{"compound": "CdCl2", "space_group": "R-3m", "method": "DFT-HSE06", "calculated smallest direct gap [eV]": 5.068, "measured": "band gap = 6.4 eV (single crystal, near-normal-incidence reflectance)"}
{"compound": "ZnO", "space_group": "F-43m", "method": "GW (G₀W₀@PBE)", "calculated smallest direct gap [eV]": 1.909, "measured": "band gap = 3.27 eV (zinc blende)"}
{"compound": "half-Heusler ScNiBi", "space_group": "F-43m", "method": "MS2", "calculated smallest direct gap [eV]": 1.115}
{"compound": "InAlN2", "space_group": "R3m", "system": "+1.6% biaxial strain in the (0001) plane, other dimensions held", "method": "HSE06@PBE", "calculated smallest direct gap [eV]": 1.843, "measured": "Al0.5In0.5N (alloy, wurtzite, P63mc): optical gap = 2.56 eV (film, sputtered on sapphire, degenerate n-type 10^20-10^21 cm-3, Burstein-Moss shifted)"}
{"compound": "LiYSe2", "space_group": "R-3m", "method": "optB88-vdW", "calculated smallest direct gap [eV]": 2.736}
{"compound": "CaMg2Sb2", "space_group": "P-3m1", "system": "+1% biaxial strain in the (0001) plane", "method": "DFT-PBEsol", "calculated smallest direct gap [eV]": 1.151}
{"compound": "rock-salt RbF", "space_group": "Fm-3m", "system": "at 1 GPa", "method": "DFT (LDA)", "calculated smallest direct gap [eV]": 6.013, "measured": "RbF (rock salt, Fm-3m) at ambient pressure: band gap = 10.3 eV (mostly low-temperature values)"}
{"compound": "antifluorite Na2Se", "space_group": "Fm-3m", "system": "-1% biaxial strain in the (110) plane", "method": "GW (G₀W₀@PBE)", "calculated smallest direct gap [eV]": 3.647}